DFT results

rev-vdW-DF2 gives Ge₂SbScS₅ (space group No. 156) (remark: doubtful) a CBM effective mass of 0.76 mₑ.
rSCAN gives PtCu3Al8 (space group C222) a computed bandgap energy of 0.00 eV.
HSE06@PBE gives a freestanding sheet of GeSb₂Se₂Te₂ (-1.5% uniaxial strain along a shortest lattice vector) (remark: doubtful) an EA of 5.24 eV.
PET-MAD-S 1.6 (machine-learned potential) gives HfTiCN (space group P3m1) an atomic volume of 11.0 Å³ per atom.
PBEsol gives Li₄Mg₂PbSn (space group No. 166) (+3% uniaxial strain along [0001]) a computed bandgap energy of 0.00 eV.
PET-MAD-S 1.6 (machine-learned potential) predicts that monoclinic hafnium oxide (space group No. 14) (at 9 GPa) has an atomic volume of 11.0 Å³ per atom. Measurements on HfO2 (P21/c) at ambient pressure find a volume of 11.53 Å³/atom (diffraction).
PBEsol predicts that ScInAl₂O₆ (space group No. 146) (-1% biaxial strain in the (10-10) plane) (remark: doubtful) has a hole conductivity effective mass (directional harmonic mean) of 1.984 mₑ.
PBEsol gives InAlSb2 (space group P-4m2) (-1.5% biaxial strain in the (001) plane) an atomic volume of 31.1 Å³ per atom.